DFT-r2SCAN gives MgZn2S2Se [I-4m2] a volume of 21.6 A^3/atom. WC predicts that Nb3Se [Pm-3n] has a calculated energy gap of 0.00 eV. B3LYP gives ordered CuGaSe1.5S0.5 [C2] a calculated energy gap of 1.79 eV. As measured, CuGaSe1.5S0.5 (alloy, I-42d) has a band gap of 1.87 eV (experimental value quoted from Samanta). rVV10 predicts that S [P3_221] (+2.4% [1-100]/[11-20] shear strain) has an E_strain of 0.290 meV atom⁻¹ and a shear stress component of 0.162 GPa. DFT-HSE06 gives ZrPd2Ga [Fm-3m] (remark: without LO-TO splitting) a highest optical phonon frequency at Γ of 182 1/cm. PET-OMat-S (machine-learned potential) gives Ni4MnCu3 [Fmm2] a heat of formation of 0.00 eV atom⁻¹. vdW-DF-cx gives MoPt2Zn [P4/mmm] (on the lattice of MoRh2Zn) a wavenumber of the lowest-lying optical phonon at the Brillouin zone centre (negative if imaginary) of 109.5 1/cm. SCAN+rVV10 predicts that Cd2MnS3 [P6_3mc] (in the Cd2ZnS3 lattice) has a magnetic moment per atom of 0.83 Bohr magnetons per atom. rVV10 predicts that Sn2ZrSe6 [R-3] has a heat of formation of -0.57 eV atom⁻¹. DFT (LDA) gives CsAgCl2 [P4/nmm] a volume of 28.3 A^3/atom. Measurements on CsAgCl2 (Cmcm) find a volume of 29.84 Å³/atom (diffraction). DFT-r2SCAN predicts that MoN2 [P-6m2] (remark: doubtful: two programs disagree under PBEsol) has a c-axis lattice thermal conductivity at 300 K of 172.5 W/(m·K). HSEsol+SOC predicts that NbSn2 [I4/mcm] has a calculated energy gap of 0.00 eV. Experimentally, NbSn2 (Fddd) has a band gap of 0 eV (a metal, no gap).